Calculations on ordered AlAs0.25Sb0.75 in Amm2, #38 (at 3 GPa) with HSE06 yield a computed lowest direct bandgap of 1.217 eV. Calculations on CoIrV in P63/mmc, #194 (-1.5% biaxial strain in the (0001) plane) with LDA yield a computed energy gap of 0.00 eV. Calculations on SnSi5 in I-4m2, #119 (-1.5% uniaxial strain along [001]) with HSE06 yield a computed lowest direct bandgap of 0.821 eV. Calculations on Zn2SiO4 in I-42m (at 12 GPa) with r²SCAN yield a κl,avg (300 K) of 10.61 W m⁻¹ K⁻¹, a κL (⊥ c, 300 K) of 8.798 W m⁻¹ K⁻¹ and an average lattice thermal conductivity of the isotopically pure crystal at room temperature of 10.86 W m⁻¹ K⁻¹. Calculations on Tl2ThF6 in P-62m, #189 with PBEsol yield an E_f of -3.07 eV atom⁻¹. With HSE06, we obtain for FeB-type HfSi (at 7.5 GPa) a V/N of 16.3 Å3/atom. When HfSi (Pnma) at ambient pressure is measured, the volume is 16.97 Å³/atom (diffraction). Calculations on LaTi2Ni in P4/mmm (on the lattice of LaSc2Ni) with r²SCAN (remark: without LO-TO splitting) yield a highest phonon wavenumber at q = 0 (without LO–TO splitting) of 197 cm^-1. With AM05, we obtain for WRuIrRh in Pmmm a V/N of 13.9 Å3/atom.